Simulation summary

TiWSi [Pnma], (100) surface, 10.0 Å film
functional: PET-OMAD-S (machine-learned potential)
γ$_{surf}$: 3.2 J/m²

CaLa3Pt2 [Pmc21], (110) surface, 4.3 Å film
functional: HSE06
calculated energy gap: 0.0 eV

hexagonal La$_2$O$_3$ [P-3m1]
functional: HSE06
calculated maximum bandgap in the neighbourhood of the Fermi energy: 5.283 eV
calculated energy gap between occupied and unoccupied states: 5.283 eV
measured: band gap 6.0 eV (approximate)

CrPd$_2$Au [P4/mmm], tungsten dopant on a chromium site (WCr), site fraction 1/8
functional: PBEsol
energy of substitution: 0.2 eV

CdSn$_3$Te$_4$ [Pm-3m]
functional: LAK
remark: doubtful
D(E) averaged from about 0.4 eV below to about 0.4 eV above E$_F$: 0.139 states/eV per atom

TiCrCo2 [P4/mmm], neutral Ti-on-Co antisite, 32-atom cell
functional: r2SCAN
remark: doubtful
D(E) averaged from about 0.4 eV below to about 0.4 eV above E$_F$: 0.498 states/eV per atom
spin polarization ratio near the Fermi energy: 40.85 %
M$_{tot}$ per cell: 31.65 μB
maximum spin magnetic moment on a single atom: 2.488 μB

YRhBi$_2$ [C2/m], silver dopant on a rhodium site (AgRh), site fraction 1/8
functional: r2SCAN+SOC
remark: doubtful: the cells may differ in a second way, such as a distortion that only some of them made, so their differences needn't come from the stated change
D(E) averaged from about 0.4 eV below to about 0.4 eV above E$_F$: 0.522 states/eV per atom

BiGaTeO$_6$(11-20) surface [P312], 10.4 Å thin film
functional: HSE06
calculated minimum direct band gap: 3.711 eV
measured: bulk BiGaTeO6 (P312): band gap 3.49 eV (298 K, UV-vis diffuse reflectance)

InBi$_2$Te$_4$ [R-3m], nanosheet, layer number N = 1
functional: HSE06+D3(BJ)
work function Φ: 4.8 eV

MnAlGe(1 0 0) surface [Pnma], 12.4 Å thin film
functional: PBEsol
magnetic moment per atom: 0.2 μB/atom

HfIr$_2$In [I4/mmm], neutral hafnium vacancy (VHf), 32-atom simulation cell
functional: PBEsol
D(E) averaged from about 0.4 eV below to about 0.4 eV above E$_F$: 0.362 states/eV per atom

LaNi$_4$Ge$_2$(1 0 1) surface [I4/mcm], 5.2 Å thin film
functional: MACE-MPA-0 (machine-learned potential)
γ$_{surf}$: 1.2 J/m²

AgSbGa$_2$S$_5$ [P3m1], nanosheet, layer number N = 1
functional: PET-OMat-S+D3(BJ) (machine-learned potential)
cleavage energy E$_{cl}$: 0.3 J/m²

Ba$_2$Bi$_3$SbO$_8$ [Cm]
functional: r2SCAN+D3(BJ)
formation energy from the elements: -1.9 eV/atom

ordered HfS$_{1.5}$Se$_{0.5}$, neutral hafnium vacancy (VHf) (next to 3 S and 3 Se) in a sheet, 36-atom simulation cell
functional: HSE06
remark: doubtful
M$_{tot}$ per cell: 2 μB

TaCl$_4$ [C2/m], neutral chlorine vacancy (VCl) (site 2 of 3), 40-atom cell, Cl-rich growth conditions
functional: optB88-vdW
remark: doubtful: it includes the strain energy of another functional's geometry
formation energy: 3.5 eV

MgZn$_2$(0 0 1) surface [C2/c], 9.6 Å thin film
functional: r2SCAN
D(E) averaged from about 0.2 eV below to about 0.2 eV above E$_F$: 0.267 states/eV per atom

ScAlO$_3$ [P2$_1$/m]
functional: HSE06
calculated minimum direct band gap: 7.004 eV

In$_4$FeRu$_3$Ga$_4$ [Imm2]
functional: PET-OMat-S (machine-learned potential)
formation energy from the elements: 0.0 eV/atom

Ti$_2$GeO$_6$(0 0 1) surface [P4$_2$/mnm], 13.2 Å thin film
functional: r2SCAN
conduction band minimum below the vacuum level: 4.3 eV

Cs$_2$CuMnCl$_6$(1 0 0) surface [I4/mmm], 3.6 Å thin film
functional: PBEsol
magnetic moment per atom: 0.4 μB/atom

Na$_2$LiRhCl$_6$ [R3], neutral rhodium self-interstitial (Rh$_{i}$), 30 atoms per supercell, pure elements as reference
functional: HSE06
remark: doubtful: it includes the strain energy of another functional's geometry
formation energy: 1.6 eV

PrCu2Si2(1 0 0) surface [I4/mmm, tetragonal], 4.0 Å slab
functional: r2SCAN
γ$_{surf}$: 1.5 J/m²

ordered YSc$_{0.5}$In$_{0.5}$N$_2$(1 1 0) surface [Pmm2], 8.4 Å thin film
functional: r2SCAN+D3(BJ)
calculated minimum direct band gap: 0.469 eV

Au4Sn3Sb [Pmm2]
functional: PET-OMat-S (machine-learned potential)
atomic volume: 23 Å³ per atom

Zn$_3$SSe$_2$ [I-4m2]
functional: HSE06
calculated maximum bandgap in the neighbourhood of the Fermi energy: 2.641 eV
calculated energy gap between occupied and unoccupied states: 2.641 eV

ordered W$_{1.5}$Mo$_{1.5}$Al [Pmm2]
functional: EAM (force field)
Hill-averaged shear modulus G$_H$: 112.3 GPa
VRH Young's modulus: 294.7 GPa
Poisson's ratio (Voigt–Reuss–Hill average): 0.312
longitudinal sound velocity v$_l$ (polycrystalline): 6.065 km s⁻¹
transverse acoustic velocity v$_T$ in polycrystalline form: 3.170 km s⁻¹
Debye temperature (elastic): 413.9 K

CaCdZnNAs [P2$_1$/m]
functional: r2SCAN
remark: doubtful: the cells may differ in a second way, such as a distortion that only some of them made, so their differences needn't come from the stated change
atomic volume: 18 Å³ per atom

Al8Si [I4/mmm], (101) surface, 3.6 Å film
functional: r2SCAN
remark: doubtful
D(E) averaged from about 0.2 eV below to about 0.2 eV above E$_F$: 0.656 states/eV per atom

bandylite (H$_4$CuBO$_4$Cl), neutral chlorine-on-copper antisite (ClCu), 44-atom simulation cell
functional: r2SCAN+D3(BJ)
maximum spin magnetic moment on a single atom: 0.751 μB

ordered Hf$_{0.2}$Ti$_{0.8}$C(1 0 0) surface [I4/m], 10.3 Å thin film
functional: PBEsol
work function Φ: 4.2 eV

ScHf$_2$Si$_2$(1 0 0) surface [P4/mbm], 3.5 Å thin film
functional: r2SCAN+SOC
D(E) averaged from about 0.2 eV below to about 0.2 eV above E$_F$: 1.214 states/eV per atom